DFT results

We ran DFT (LDA) on half-Heusler ScPdSb in F-43m and found that its theoretical energy band gap is 0.3 eV. Measurements on ScPdSb (F-43m) find a band gap of 0.23 eV.
When Al2 Ge1 O6 Sn1 in R3, #146 (+2.4% equibiaxial strain in (0001), other strain components zero) is calculated with DFT-PBEsol, the theoretical energy band gap is 1.3 eV.
When Al1 In2 P3 in I-4m2, #119 is calculated with PBE0@PBE, the theoretical energy band gap is 2.7 eV.
When Pb5 S1 Se2 Te2 in Imm2, #44 (at the lattice parameters of Sn5SSe2Te2) is calculated with DFT-PBEsol, the theoretical energy band gap is 0.0 eV.